First-principles data

According to PBEsol, germanium-II (remark: without LO-TO splitting) has a highest phonon wavenumber at q = 0 (without LO–TO splitting) of 176 cm-1. Experiment gives Ge (diamond type, Fd-3m) a highest zone-centre phonon of 301 cm⁻¹ (Raman scattering).
According to PET-OMAD-S (machine-learned potential), vacancy-ordered double perovskite Rb2SnCl6 (space group Fm-3m) (remark: without LO-TO splitting) has a highest phonon wavenumber at q = 0 (without LO–TO splitting) of 300 cm-1. Measurements on Rb2SnCl6 (Fm-3m) find a highest zone-centre phonon of 318.2 cm⁻¹ (single crystal, 295 K, Raman).
According to PET-OMAD-S (machine-learned potential), ordered BeSe0.25Te0.75 (space group P-4m2) (remark: without LO-TO splitting) has a highest phonon wavenumber at q = 0 (without LO–TO splitting) of 558 cm-1.
At the MACE-MPA-0 (machine-learned potential) level, Ti2YLaO6 (space group Fm-3m) (remark: without LO-TO splitting) shows a highest phonon wavenumber at q = 0 (without LO–TO splitting) of 742 cm-1.
According to MACE-MPA-0+D3(BJ) (machine-learned potential), an atomically thin sheet of molybdenum disulphide (+1% biaxial strain in its plane) (remark: without LO-TO splitting) has a highest phonon wavenumber at q = 0 (without LO–TO splitting) of 449 cm-1.
According to LDA, a sheet of FeSe (remark: doubtful; without LO-TO splitting) has a highest phonon wavenumber at q = 0 (without LO–TO splitting) of 359 cm-1.
According to PBE, L10 PtFe (space group P4/mmm) (remark: without LO-TO splitting) has a highest phonon wavenumber at q = 0 (without LO–TO splitting) of 226 cm-1.
According to SevenNet-l3i5 (machine-learned potential), Be2CaCS (space group P3m1) (+1.2% biaxial strain in the (0001) plane) (remark: without LO-TO splitting) has a highest phonon wavenumber at q = 0 (without LO–TO splitting) of 841 cm-1.
At the PBE level, tantalum phosphide (space group P63/mmc) (remark: without LO-TO splitting) shows a highest phonon wavenumber at q = 0 (without LO–TO splitting) of 414 cm-1. In experiments on TaP (non-centrosymmetric body-centred tetragonal (NbAs type), I41md), the highest zone-centre phonon is 410.9 cm⁻¹ (single crystal, 300 K, polarized micro-Raman).
At the PBE level, RbLuTi2O6 (space group Amm2) (remark: without LO-TO splitting) shows a highest phonon wavenumber at q = 0 (without LO–TO splitting) of 725 cm-1.
At the MACE-MPA-0 (machine-learned potential) level, NiHfSi4 (space group P2/c) (remark: without LO-TO splitting) shows a highest phonon wavenumber at q = 0 (without LO–TO splitting) of 360 cm-1.
According to PBE, α-quartz silica (remark: without LO-TO splitting) has a highest phonon wavenumber at q = 0 (without LO–TO splitting) of 1138 cm-1. Experiment gives it a highest zone-centre phonon of 1157 cm⁻¹ (1.5 K, infrared reflectivity fit).